DFT results

Q: What does HISS give for HfTa2O7 [Pa-3]?
A: The calculated lowest direct bandgap is 6.691 eV.

Q: What does PBEsol give for chalcopyrite CuAlTe2?
A: The calculated lowest direct bandgap is 1.145 eV.
Measurements on CuAlTe2 (I-42d) find a band gap of 2.18 eV (single crystal, 80 K, absorption edge from transmission and reflection).

Task: estimate the TASK result for Hg2Zn4S5Se [R3m].
Answer: calculated lowest direct bandgap 1.643 eV

Q: What does DD-r2SCANH give for HI [Cmc2_1] (at a pressure of 1 GPa)?
A: The calculated lowest direct bandgap is 6.016 eV.

Task: estimate the DD-PBE0 result for Li2Sc2Se3Te [C2].
Answer: calculated lowest direct bandgap 3.563 eV

Q: What does AM05 give for NaLuTe2 [R-3m]?
A: The calculated lowest direct bandgap is 2.260 eV.

Task: estimate the HSE06 result for BeZn3Se4 [Pm] (under biaxial strain of +2.4% in the (010) plane, other dimensions fixed).
Answer: calculated lowest direct bandgap 2.595 eV

Q: What does mBEEF give for Sr2Se3 [I4_1md] (at a pressure of 1 GPa)?
A: The calculated lowest direct bandgap is 1.009 eV.

Q: What does optB88-vdW give for LiCdPTe4 [I-4]?
A: The calculated lowest direct bandgap is 0.787 eV.

Q: What does LDA (VWN) give for As2S2Te [R3m]?
A: The calculated lowest direct bandgap is 0.815 eV.

Task: estimate the LDA result for Mg3HgS4 [P-43m] (uniaxial [001] strain of -2.25%).
Answer: calculated lowest direct bandgap 1.926 eV

Q: What does HSE06 give for Sr4SSe3 [Cmmm]?
A: The calculated lowest direct bandgap is 3.159 eV.

Q: What does SCAN give for NaCaLaCl6 [P3]?
A: The calculated lowest direct bandgap is 4.681 eV.

Q: What does r2SCAN+D3(BJ) give for K2LiSb [R3m]?
A: The calculated lowest direct bandgap is 1.115 eV.

Q: What does HSE06 give for LuWN3 [Ama2]?
A: The calculated lowest direct bandgap is 2.911 eV.

Task: estimate the HSE12 result for 4H-ZnS [P63mc] (+1.6% uniaxial strain along [0001]).
Answer: calculated lowest direct bandgap 3.719 eV
Experimentally, unstrained ZnS (4H, P63mc) has a band gap of 3.85 eV.

Q: What does HSE06 give for LiCdSb [P6_3mc]?
A: The calculated lowest direct bandgap is 0.673 eV.

Q: What does GW (G0W0 from r2SCAN) give for In4Ga3P7 [R3m]?
A: The calculated lowest direct bandgap is 1.597 eV.

Task: estimate the HSE06 result for MgHfN2 [R-3m].
Answer: calculated lowest direct bandgap 3.168 eV

Task: estimate the r2SCAN+D3(BJ) result for Hf2SnS2Se4 [P3m1] (uniaxial [11-20] strain of -2%).
Answer: calculated lowest direct bandgap 1.476 eV

Q: What does WC give for Al6As5Sb [P-4m2]?
A: The calculated lowest direct bandgap is 0.991 eV.

Q: What does r2SCAN0 give for NaLiCd2I6 [Cm]?
A: The calculated lowest direct bandgap is 4.273 eV.

Q: What does r²SCAN give for MgCd2S3 [Immm] (+4.5% [010]/[001] shear strain)?
A: The calculated lowest direct bandgap is 1.228 eV.

Q: What does r²SCAN give for AuCoO2 [R-3m]?
A: The calculated lowest direct bandgap is 1.365 eV.

Task: estimate the HSE06 result for In2Al2P3Sb [R3m] (cell parameters taken from Ga2Al2P3Sb).
Answer: calculated lowest direct bandgap 1.586 eV

Q: What does LDA give for Sb2Se2Te [R-3m]?
A: The calculated lowest direct bandgap is 0.473 eV.

Q: What does PBEsol give for CsHgInBr6 [P312]?
A: The calculated lowest direct bandgap is 2.276 eV.

Task: estimate the GW (G0W0 from r2SCAN) result for Pb6HfO8 [Fm-3m].
Answer: calculated lowest direct bandgap 0.470 eV

Q: What does evGW@r2SCAN give for LiAlSe2 [I4/mcm]?
A: The calculated lowest direct bandgap is 4.356 eV.
In the lab, LiAlSe2 (Pna21) shows a band gap of 3.6 eV (powder, optical band gap).

Task: estimate the M06 result for AgZnAsO4 [I-4].
Answer: calculated lowest direct bandgap 4.152 eV

Task: estimate the r2SCAN+D3(BJ) result for SrCuAgSiSSe3 [P1] (cell parameters taken from SrCuAgGeSSe3).
Answer: calculated lowest direct bandgap 1.239 eV

Q: What does GW (G0W0 from r2SCAN) give for CsAg2Cl2I [P2_1/m]?
A: The calculated lowest direct bandgap is 4.086 eV.